AuGaTe2 (I-42d)
functional: HSE06 hybrid DFT
calculated Eg: 0.2 eV

As6 Re1 Ru6 Sc4 (Im-3m, #229)
functional: r2SCAN meta-GGA
net magnetic moment μ: 0.0 μB/atom

HgAuSF (P21/c)
functional: r2SCAN+D4
net magnetic moment μ: 0.0 μB/atom

Cs1 Li1 Si2 (Fd-3m, #227), start: r²SCAN
functional: GW (G0W0@r2SCAN)
calculated Eg: 1.6 eV

orthorhombic InS (Pnnm)
functional: r2SCAN+rVV10
average volume per atom: 24 Å3/atom
experiment: volume = 23.29 Å³/atom (diffraction)

ZnIrF7 (Imma)
functional: r2SCAN meta-GGA
formation energy per atom: -2.0 eV/atom

Bi1 Zr3 (Pm-3m, #221)
functional: r2SCAN meta-GGA
net magnetic moment μ: 0.1 μB/atom

Li1 O4 Rh1 Sn1 (Imma, #74)
functional: r2SCAN meta-GGA
mass density: 5.94 g cm⁻³
E_compound − E_competing phases: -10 meV atom⁻¹
atomisation energy per atom: 4.72 eV/atom

Au1 K3 O2 (Pnnm, #58)
functional: HSE06 hybrid DFT
formation energy per atom: -1.0 eV/atom

MnFeCoGe (F-43m)
functional: DFT (PBE)
average volume per atom: 12 Å3/atom

Pb2 Te4 Th1 (I-42d, #122), nonmagnetic calculation
functional: r2SCAN+rVV10
average volume per atom: 32 Å3/atom

Re1 Ta1 W1 (P4mm, #99)
functional: r2SCAN meta-GGA
elastic shear modulus: 150 GPa
Young's modulus: 386 GPa